{"compound": "Sr2SiS4", "space_group": "P21", "method": "DD-r2SCANH with spin-orbit coupling", "theoretical bandgap energy [eV]": 4.81, "measured": "Sr2SiS4 (P21/m): optical gap = 4.35 eV (roughly, the onset of absorption, at an unstated temperature, by diffuse reflectance, on a powder)"}
{"compound": "NiZnSn", "space_group": "F-43m", "method": "r2SCAN+rVV10", "theoretical bandgap energy [eV]": 0.00}
{"compound": "CsSmO2", "space_group": "P63/mmc", "method": "DD-r2SCANH", "remark": "4f levels left out", "theoretical bandgap energy [eV]": 5.32}
{"compound": "LiCl", "space_group": "P63mc", "method": "DD-RSH-CAM", "theoretical bandgap energy [eV]": 9.82, "measured": "LiCl (NaCl structure, Fm-3m): band gap = 9.5 eV (approximate value)"}
{"compound": "MgHgSnSiP4", "space_group": "I-4", "method": "r2SCANh", "theoretical bandgap energy [eV]": 2.06}
{"compound": "Ag2CdGeS4", "space_group": "I-4", "method": "DFT-HSE06", "theoretical bandgap energy [eV]": 1.96, "measured": "Ag2CdGeS4 (orthorhombic): band gap = 2.32 eV"}
{"compound": "LiRhPb4", "space_group": "I4/mcm", "method": "r2SCAN+rVV10", "theoretical bandgap energy [eV]": 0.00}
{"compound": "PbZrO4", "space_group": "P2/c", "method": "DFT-HSE06", "theoretical bandgap energy [eV]": 3.29}